Simulation summary

According to MS1, Ir6VTi (P-6m2, No. 187) (under 5 GPa) has a density of states within about 0.2 eV of the Fermi energy of 0.582 states/eV per atom.
According to DD-r2SCANH, C7H9N (Fdd2, No. 43) (under 1 GPa) has a computed min. direct gap of 6.990 eV.
At the rVV10 level, C9H10As2 (P21) (remark: without LO-TO splitting) shows an ω_max(Γ) of 3112 1/cm.
At the HSE06 level, Al4CO4 (aluminum tetraoxycarbide) (Cmc21, No. 36) (ε_[100] = +1%, uniaxial) shows an a-axis lattice constant of 5.791 Å, a cell parameter along the b axis of 8.517 Å, a lattice parameter c of 9.068 Å, a calculated density of 2.731 g/cc, an average distance from each atom to its closest neighbor of 1.802 Å and a shortest C nearest-neighbour distance of 1.904 Å. As measured, Al4CO4 (Cmc21) has a = 5.76, b = 8.537, c = 9.121 Å (diffraction, on the paper's own axes).
At the HSE06+D3 level, beta-lead monoxide (Pbcm, No. 57) shows a volume of 20 A^3/atom. Measurements on it find a volume of 19.22 Å³/atom (diffraction).
At the r2SCAN level, Mo3V (Fm-3m, No. 225) (under 5 GPa) shows an a-axis lattice constant of 6.175 Å, a calculated density of 9.558 g/cc and an average distance from each atom to its closest neighbor of 2.674 Å.
At the HSE06+D3(BJ) level, C10H12N2O8S2 (P-1, No. 2) (under 1.5 GPa) (remark: doubtful: the cell isn't fully relaxed) shows a computed min. direct gap of 5.102 eV.
According to r2SCAN, WTa2Ge2 (P4/mbm, No. 127) has a bulk modulus K of 217 GPa.